Calculated properties

In the lab, KNbO3 (Amm2) shows a volume of 12.94 Å³/atom (diffraction). KNbO3 (Amm2) was studied in MACE-MPA-0 (machine-learned potential), where its volume equals 13.7 Å3/atom.
Within PBEsol, O6Pb2TiZr (P4mm) (under uniaxial strain of -3% in the [110] direction) (remark: doubtful: it relaxed to a cell whose proportions differ from the given one's by over 8%) is found to have a volume of 13.4 Å3/atom.
Within PBEsol, CuIr2Ni (I4/mmm) is found to have a volume of 12.5 Å3/atom.
AuO8SbW2 (P2) was studied in LDA, where its volume equals 12.7 Å3/atom.
Within SevenNet-l3i5 (machine-learned potential), HfO5W (Pmn21) is found to have a volume of 14.7 Å3/atom.
Within PET-OMat-S (machine-learned potential), AsBaGeNi2 (Cm) is found to have a volume of 20.6 Å3/atom.
Experimentally, unstrained ClCu (P63mc) has a volume of 21.25 Å³/atom (diffraction). wurtzite ClCu (P63mc) (under uniaxial strain of -2% in the [11-20] direction) was studied in PBE+D4, where its volume equals 19.0 Å3/atom.
VTaC2 (R-3m) (+3% biaxial strain in the (10-10) plane) was studied in PET-OMAD-S (machine-learned potential), where its volume equals 10.3 Å3/atom.
When IRb (Fm-3m) at ambient pressure is measured, the volume is 49.47 Å³/atom (diffraction). rock salt IRb (Fm-3m) (pressure: 1 GPa) was studied in r2SCAN, where its volume equals 47.1 Å3/atom.
Within MACE-MPA-0 (machine-learned potential), In2O4Zn (I4/mmm) is found to have a volume of 12.5 Å3/atom.
Within PBEsol, MoSi2Ta (R-3m) is found to have a volume of 16.0 Å3/atom.
Within SevenNet-0 (machine-learned potential), GeN2OSi (P1) (ordered P1 structure with 52% unlike-atom pairs) is found to have a volume of 13.2 Å3/atom.
O6RuSr2Zr (P4/mmm) was studied in SevenNet-0 (machine-learned potential), where its volume equals 13.7 Å3/atom.
NbP2Ta (Pmm2) was studied in PBEsol, where its volume equals 15.5 Å3/atom.
Within PET-OMAD-S (machine-learned potential), BiK3Nb2O9 (P4mm) (under biaxial strain of +2.4% in the (001) plane) is found to have a volume of 13.9 Å3/atom.
In experiments on unstrained Au5Sn (R32), the volume is 17.88 Å³/atom (diffraction). zeta′-Au5Sn (under uniaxial strain of -3% in the [1-100] direction) was studied in PET-OMat-S (machine-learned potential), where its volume equals 18.9 Å3/atom.
Within SevenNet-0 (machine-learned potential), CuMgO4Zn2 (P-42m) is found to have a volume of 12.3 Å3/atom.
When Ba2CuO6W (I4/m) is measured, the volume is 13.37 Å³/atom (diffraction). Ba2CuO6W (P4/mmm) (ordered P4/mmm structure with 67% unlike-atom pairs) was studied in PET-OMat-S (machine-learned potential), where its volume equals 14.3 Å3/atom.
Within LDA, MgO2Zn (P3m1) is found to have a volume of 11.5 Å3/atom.
STeW (P-6m2) (pressure: 3 GPa) was studied in PBE+D3(BJ), where its volume equals 19.5 Å3/atom.
Within PET-MAD-S 1.6+D3(BJ) (machine-learned potential), In2GaAl3N6 (Cm) (+1.2% uniaxial strain along [100]) is found to have a volume of 12.1 Å3/atom.
C2GeSi (P-4m2) was studied in GFN1-xTB (tight binding), where its volume equals 11.8 Å3/atom.
BaHgF2Cl2 (R-3m) was studied in PET-MAD-S 1.6+D3(BJ) (machine-learned potential), where its volume equals 25.4 Å3/atom.
MgO3Sn (R32) was studied in rigid-ion Morse (force field), where its volume equals 11.4 Å3/atom.